DFT results

At the DFT-PBEsol level, tetragonal Co5MnSb (#123) shows a cell volume per atom of 12.1 Å^3/atom. According to DFT-PBEsol, hexagonal Y2N (#186) has a cell volume per atom of 20.3 Å^3/atom. At the DFT-r2SCAN level, triclinic CuAu2AsO4 (#1) shows a cell volume per atom of 14.7 Å^3/atom. According to PET-OMat-S+D3(BJ) (machine-learned potential), orthorhombic CH2ClI (#33) (+1% (001) biaxial strain) has a cell volume per atom of 19.5 Å^3/atom. Experiment gives unstrained CH2ClI (Pna21) a volume of 20.71 Å³/atom (180 K, diffraction). According to DFT-r2SCAN, rhombohedral scandium trihydride (#167) (pressure: 10 GPa) has a cell volume per atom of 8.7 Å^3/atom. At the DFT-r2SCAN level, KMn3O6 (C2/m) shows a cell volume per atom of 13.4 Å^3/atom. At the DFT-PBEsol level, tetragonal Ga3Np (#123) (remark: not the ground state) shows a cell volume per atom of 18.4 Å^3/atom. At the DFT-PBEsol level, tetragonal SnSrSe2 (#123) shows a cell volume per atom of 28.1 Å^3/atom. According to PET-MAD-S 1.6 (machine-learned potential), tetragonal ZnAg2F4 (#139) has a cell volume per atom of 13.7 Å^3/atom. According to DFT-PBEsol, tetragonal Ga2CuIr2FeTi2 (#115) (-1% (001) biaxial strain) has a cell volume per atom of 13.5 Å^3/atom. According to DFT-PBEsol, triclinic PdCo3Fe (#2) (+0.5% axial strain in the [010] direction) has a cell volume per atom of 11.6 Å^3/atom. According to DFT-HSE06, α-titanium has a cell volume per atom of 17.0 Å^3/atom. In experiments on it, the volume is 17.64 Å³/atom (diffraction). At the DFT-PBEsol level, orthorhombic AuCs4H3 (#69) (ordered, space group Fmm2) shows a cell volume per atom of 34.7 Å^3/atom. According to DFT-PBEsol, AlMoCo10 (R-3) has a cell volume per atom of 10.8 Å^3/atom. According to PET-OMat-S (machine-learned potential), tetragonal Ga3Nb4 (#139) has a cell volume per atom of 17.5 Å^3/atom. According to DFT-PBEsol, tetragonal MnNi2Sb (#123) has a cell volume per atom of 13.7 Å^3/atom. Experimentally, MnNi2Sb (Fm-3m) has a volume of 13.50 Å³/atom (diffraction).